Calculations on ordered Ga0.5Al1.5O3 [R3, No. 146] (+2% axial strain along [11-20] at fixed cross-section) with GGA-PBEsol yield a calculated bandgap of 4.5 eV. Measurements on Ga0.5Al1.5O3 (alloy, R-3c) find a band gap of 7.88 eV (film, XPS energy-loss onset).
Calculations on C2Nb4PS [P-6m2, No. 187] with DFT-LDA yield a calculated bandgap of 0.0 eV.
Calculations on CSi9 [Cm, No. 8] (-1.2% uniaxial strain parallel to [001]) with rSCAN (remark: doubtful: the gap is so narrow that the bands may be crossed or inverted) yield a calculated bandgap of 0.0 eV.
With HSE06+D3(BJ), we obtain for Al2BGaN4 [P-6m2, No. 187] (at 2 GPa) a calculated bandgap of 3.2 eV.